{"formula": "NiHfO3 (nickel hafnium oxide)", "sg": "R-3", "xc": "DFT (PBE)", "largest single-site spin moment (m_max) [μ_B]": 1.578}
{"formula": "TlMnHf2F11 (thallium manganese hafnium fluoride)", "sg": "C2/m", "xc": "DFT (r2SCAN)", "largest single-site spin moment (m_max) [μ_B]": 4.660}
{"formula": "Nd2CoO4 (neodymium cobalt oxide)", "sg": "Fmmm", "xc": "DFT (PBEsol)", "remark": "not the ground state", "largest single-site spin moment (m_max) [μ_B]": 2.932}
{"formula": "NaNdS2", "sg": "R-3m", "case": "-1% biaxial strain in the (0001) plane", "xc": "r2SCAN0+D4", "largest single-site spin moment (m_max) [μ_B]": 2.987}
{"formula": "CuCrO2 (copper chromium oxide)", "sg": "C2/m", "expt.": "CuCrO2 (R-3m): ordered moment 2.8 μB (single crystal, for Cr, 5 K, neutron diffraction)", "xc": "hybrid DFT (HSE06)", "largest single-site spin moment (m_max) [μ_B]": 2.872}
{"formula": "Ca2LaFeO6 (calcium lanthanum iron oxide)", "sg": "R-3", "case": "lattice parameters set to Sr2LaFeO6 values", "xc": "PW91+U", "largest single-site spin moment (m_max) [μ_B]": 3.019}
{"formula": "VMoO5 (vanadium molybdenum oxide)", "sg": "P4/n", "case": "biaxially strained by +1.2% in the (001) plane", "expt.": "unstrained VMoO5 (P4/n): ordered moment 0.41 μB (for V, 2 K, neutron powder diffraction)", "xc": "hybrid DFT (HSE06)", "largest single-site spin moment (m_max) [μ_B]": 1.000}
{"formula": "SrLuNi2O5 (strontium lutetium nickel oxide)", "sg": "Pmma", "xc": "PBE+U", "largest single-site spin moment (m_max) [μ_B]": 1.590}
{"formula": "Mn9Ni3O16", "sg": "C2", "xc": "PBE+U", "largest single-site spin moment (m_max) [μ_B]": 4.550}
{"formula": "CsCl-type AuTi", "expt.": "AuTi (orthorhombic Pmma): ordered moment 0.15 μB (for Ti, neutron diffraction)", "xc": "DFT (PBEsol)", "largest single-site spin moment (m_max) [μ_B]": 0.475, "Hill shear modulus [GPa]": 23.34, "Hill-averaged Young's modulus [GPa]": 66.57}
{"formula": "CoSrB3O7", "sg": "Cmme", "xc": "DFT (r2SCAN)", "largest single-site spin moment (m_max) [μ_B]": 3.050}
{"formula": "AgFeO2 (silver iron oxide)", "sg": "Cmcm", "xc": "B3LYP", "largest single-site spin moment (m_max) [μ_B]": 3.974}
{"formula": "Co2PdP2O8", "sg": "P21/c", "xc": "PBE+U", "largest single-site spin moment (m_max) [μ_B]": 2.780}
{"formula": "intermetallic NiCu2", "sg": "Fm-3m", "case": "lattice parameters set to NiPt2 values", "xc": "PW91", "largest single-site spin moment (m_max) [μ_B]": 0.000}
{"formula": "La2FeAlO6 (lanthanum iron aluminum oxide)", "sg": "R-3", "xc": "DFT (r2SCAN)", "largest single-site spin moment (m_max) [μ_B]": 4.103}
{"formula": "Cr3Co9O16 (chromium cobalt oxide)", "sg": "C222", "xc": "PBE+U", "largest single-site spin moment (m_max) [μ_B]": 3.000}
{"formula": "spinel Cr2CdS4", "case": "ferromagnetic (001) planes stacked antiferromagnetically", "expt.": "Cr2CdS4 (normal cubic spinel, Fd-3m): ordered moment 3 μB (single crystal, for Cr, 2 K, SQUID magnetometry)", "xc": "DFT (r2SCAN)", "largest single-site spin moment (m_max) [μ_B]": 2.732, "E − E(FM start) [meV per Cr atom]": 48.23}
{"formula": "KCrF3 (potassium chromium fluoride)", "sg": "I4/mcm", "expt.": "KCrF3 (C2/m): ordered moment 3.34 μB (for Cr, at 10 K, by neutron diffraction, on a polycrystal)", "xc": "DFT (PBE)", "largest single-site spin moment (m_max) [μ_B]": 3.763}
{"formula": "VS (vanadium sulfide)", "sg": "Cmcm", "case": "lattice parameters set to VSe values", "xc": "RPBE", "largest single-site spin moment (m_max) [μ_B]": 2.689}
{"formula": "Re2O4Cl5", "sg": "P1", "case": "biaxially strained by +0.75% in the (001) plane", "xc": "DFT (r2SCAN)", "largest single-site spin moment (m_max) [μ_B]": 0.783}
{"formula": "NiBa3P2O9", "sg": "P63/mmc", "xc": "PBE+U", "largest single-site spin moment (m_max) [μ_B]": 1.830}
{"formula": "Zn2NiO3 (zinc nickel oxide)", "sg": "P-3m1", "xc": "DFT (PBE)", "largest single-site spin moment (m_max) [μ_B]": 1.532}
{"formula": "KCaCoF6 (potassium calcium cobalt fluoride)", "sg": "P1", "xc": "PBE+U", "largest single-site spin moment (m_max) [μ_B]": 3.270}
{"formula": "KNiMo2O8 (potassium nickel molybdenum oxide)", "sg": "P-3m1", "xc": "DFT (r2SCAN)", "largest single-site spin moment (m_max) [μ_B]": 1.980}
{"formula": "K2FeNiF6 (potassium iron nickel fluoride)", "sg": "Pbam", "xc": "PBE+U", "largest single-site spin moment (m_max) [μ_B]": 3.760}
{"formula": "NaCuV2O6 (sodium copper vanadium oxide)", "sg": "C2/c", "xc": "PBE+U", "largest single-site spin moment (m_max) [μ_B]": 0.000}
{"formula": "ScBiFe2O6 (scandium bismuth iron oxide)", "sg": "R3", "case": "ferromagnetic (0001) planes stacked antiferromagnetically", "xc": "DFT (PBE)", "largest single-site spin moment (m_max) [μ_B]": 3.513, "ΔE relative to the FM-initialized calculation [meV per Fe atom]": -344.8}
{"formula": "intermetallic Gd3Pt3Ga8", "sg": "Immm", "xc": "PBE+U", "largest single-site spin moment (m_max) [μ_B]": 6.940}
{"formula": "In2MnFeO6 (indium manganese iron oxide)", "sg": "P21/c", "xc": "PBE+U", "largest single-site spin moment (m_max) [μ_B]": 4.290}
{"formula": "Na2Y2V3O10 (sodium yttrium vanadium oxide)", "sg": "I4/mmm", "xc": "DFT (r2SCAN)", "largest single-site spin moment (m_max) [μ_B]": 1.000}
{"formula": "CuMnHf2F11 (copper manganese hafnium fluoride)", "sg": "C2/m", "xc": "PBE+U", "largest single-site spin moment (m_max) [μ_B]": 4.700}
{"formula": "Bi2FeAlO6", "sg": "Pmm2", "case": "+2% biaxial strain in the (001) plane, other dimensions held", "xc": "DFT (LDA)", "remark": "not the ground state", "largest single-site spin moment (m_max) [μ_B]": 4.059}